DFT results

## trigonal MoSi2C3 (P3m1, trigonal)
r²SCAN+SOC results
V/N: 11.2 Å³/atom

## Pt2Al3 (P-3m1), -0.5% uniaxial strain along [0001]
MEAM (force field) results
V/N: 16.2 Å³/atom

## alpha-calcium, -3% biaxial strain in the (001) plane
r2SCAN meta-GGA results
V/N: 42.0 Å³/atom
expt.: unstrained Ca (Fm-3m): volume = 43.34 Å³/atom (diffraction)

## layered LCO (R-3m, rhombohedral), -1.5% biaxial strain in the (0001) plane
DFT (PBEsol) results
V/N: 7.7 Å³/atom
expt.: unstrained LiCoO2 (R-3m): volume = 8.04 Å³/atom (298 K, diffraction)

## cubic aluminum antimonide, -1.5% uniaxial strain along [001]
DFT (PBEsol) results
V/N: 29.0 Å³/atom
expt.: unstrained AlSb (F-43m): volume = 28.86 Å³/atom (diffraction)

## trigonal SrMg2Sb2 (P-3m1, trigonal)
r2SCAN meta-GGA results
V/N: 30.4 Å³/atom
expt.: volume = 29.96 Å³/atom (diffraction)

## fcc copper, at 1.5 GPa
MEAM (force field) results
V/N: 11.7 Å³/atom
expt.: Cu (Fm-3m) at ambient pressure: volume = 11.81 Å³/atom (diffraction)

## hexagonal LaAuGe (P63mc, hexagonal), -0.75% biaxial strain in the (0001) plane
PET-MAD-S 1.6 (machine-learned potential) results
remark: doubtful
V/N: 23.7 Å³/atom
expt.: unstrained LaAuGe (P63mc): volume = 23.45 Å³/atom (diffraction)